[r²SCAN] YPo (Fm-3m): V/N = 31.8 Å³ per atom [observed: volume 30.53 Å³/atom (diffraction)]
[PET-OMat-S (machine-learned potential)] CSi7 (C2/m): V/N = 18.9 Å³ per atom
[HISS] V5W3 (Cmmm): V/N = 14.1 Å³ per atom
[r2SCAN-L] SrIr2O6 (P-31m): V/N = 14.1 Å³ per atom